Simulation summary

Li2GeF6 [P321] / PBEsol / volume 11 Å3/atom; vs measured: volume = 10.48 Å³/atom (diffraction)
SnLi2F6 [P321], +2% (10-10) biaxial strain / HSE06 (remark: doubtful: this method may have relaxed the cell to another structure than the given one) / volume 12 Å3/atom